compound & space group & system & theory & mean atomic volume [A^3/atom] & expt. \\
\hline
rock-salt TiN & Fm$\bar{3}$m & - & DFT (r2SCAN) & 9.5 & volume 9.49 Å³/atom (diffraction) \\
brookite (TiO$_2$) & - & - & MACE-MPA-0 (machine-learned potential) & 11.1 & volume 10.72 Å³/atom (diffraction) \\
MgGa2S2Se2 & C2 & +2.25% biaxial strain in the (001) plane & DFT (PBEsol) & 24.0 & - \\
In4P2AsSb & Pmm2 & +2.25% uniaxial strain along [010] & PBE+D4 & 29.0 & - \\
TiV4Si3 & I4/mcm & -3% biaxial strain in the (001) plane & DFT (PBE) & 13.0 & - \\
ordered Ga$_{1.5}$Al$_{0.5}$O$_3$ & Cm & -1.5% [001] uniaxial strain & DFT (PBE) & 10.5 & - \\
SnTi$_2$MnO$_6$ & R3 & biaxially strained by +1% in the (0001) plane & CHGNet 0.3.0 (machine-learned potential) & 12.0 & - \\
NbS$_2$ & P$\bar{3}$m1 & biaxially strained by +3% in the (0001) plane & GFN1-xTB (tight binding) & 16.0 & - \\
CuMnSb & I-4m2 & +1% uniaxial strain along [110] & DFT (PBE) & 18.9 & - \\
ordered Ga$_{0.5}$Al$_{0.5}$Sb & C2/m & biaxially strained by +2% in the (001) plane & DFT (PBE) & 24.3 & - \\
YAgOSe & I41md & - & DFT (PBEsol) & 18.6 & - \\
Ta$_2$SnMnO$_8$ & C2/m & ↑↓↑↓ spin stacking of (001) planes & vdW-DF-cx & 14.0 & - \\
Al$_4$Ag & P$\bar{6}$m2 & biaxially strained by +2% in the (11$\bar{2}$0) plane & PET-MAD-S 1.6 (machine-learned potential) & 16.6 & - \\
Cu6NiO4 & P21212 & - & PBE+U & 12.2 & - \\
ordered NiGa$_{0.5}$Al$_{0.5}$ & P4/mmm & biaxially strained by -1% in the (110) plane & DFT (PBE) & 12.2 & - \\
B20 CoSi & P2$_1$3 & - & DFT (PBE) & 10.9 & - \\